LDA predicts that a neutral Hf monovacancy in hafnium(IV) oxide (HfO2) (P4_2/nmc, no. 137) (24-atom supercell) has a net spin moment of the cell of 4 μB and a largest spin moment on one atom of 0.383 μB.

GGA-PBE gives ordered SrTe0.25Se0.75 (Pm-3m, no. 221) an energy of formation of -1.98 eV per atom.

GGA-PBE predicts that InGa2As3 (110) (Cmc2_1, no. 36) (d_slab = 12.0 Å) has a calculated band gap of 0.99 eV.

SevenNet-l3i5 (machine-learned potential) predicts that a Cu-on-Ru substitution in zirconium ruthenium phosphide (ZrRuP) (P31m, no. 157) (substitution level 1/9) has a substitution energy of 1.02 eV.

revPBE predicts that the (111) surface of elemental ruthenium (Ru) (Fm-3m, no. 225) (d_slab = 19.8 Å) (remark: doubtful: it includes the strain energy of another functional's geometry) has a surface energy of 2.17 J/m².

r²SCAN gives vanadium aluminium carbide MAX phase (10-10) (d_slab = 7.5 Å) a surface energy of 3.28 J/m².

SevenNet-0 (machine-learned potential) predicts that delta1-molybdenum mononitride has a volume of 10.3 Å³ per atom. In the lab, MoN (P63mc) shows a volume of 10.01 Å³/atom (diffraction).

HSE06@PBE predicts that wurtzite aluminium arsenide (10-10) (P6_3mc, no. 186) (d_slab = 3.5 Å) has a calculated smallest direct gap of 3.111 eV. Experimentally, bulk AlAs (phase not stated) has a smallest direct gap of 3.13 eV (4 K).

GGA-PBE gives Mn4S5O3 (Pm, no. 6) (remark: not the ground state) a net moment of 0.95 μB per atom.

PET-MAD-S 1.6 (machine-learned potential) gives chalcopyrite NaPN2 (I-42d) an energy of formation of -0.84 eV per atom.

GGA-PBEsol predicts that Ga4SbAs3 (P-43m) has a transverse speed of sound in a polycrystal of 2.674 km/s and an elastic Debye temperature of 305.9 K.

r²SCAN+D3(BJ) predicts that HfCd (110) (P4/nmm, no. 129) (d_slab = 8.6 Å) has a density of states within about 0.2 eV of the Fermi level of 0.743 states/eV per atom.